First-principles data

crystal	symmetry	theory	result	expt.
dinickel boride	I4/mcm	HSE06 hybrid DFT	E_f -0.21 eV atom⁻¹	formation enthalpy = -63.8 kJ/mol (tetragonal, 298 K)
Cu3SbSe3	Pnma	OFR2	E_f -0.14 eV atom⁻¹	formation enthalpy = -164 kJ/mol (powder, 298 K, EMF)
alpha-gallium telluride	-	r2SCAN meta-GGA	static ε_r 9.8	static permittivity = 9.7 (along c)
A15 V₃Sn	-	BLYP	lattice constant a 5.024 angstrom	a = 4.96 Å (X-ray diffraction)
antifluorite K2Se	Fm-3m	rVV10	cell volume per atom 37.6 Å3/atom	volume = 37.69 Å³/atom (diffraction)
Be₄Si₂O₇(OH)₂	Cmc2₁	vdW-DF2	lattice constant a 8.841 angstrom; cell length b 15.506 angstrom; c-axis lattice parameter 4.652 angstrom	a = 8.713, b = 15.268, c = 4.568 Å (diffraction, on the paper's own axes)
szomolnokite (FeSO₄·H₂O)	C2/c	r2SCAN, Reuss's bound, as under hydrostatic pressure	bulk modulus 46 GPa	bulk modulus = 45 GPa (high-pressure diffraction)
B2 RuGa	Pm3̄m	BLYP	lattice constant a 3.080 angstrom	a = 3.01 Å (CsCl type)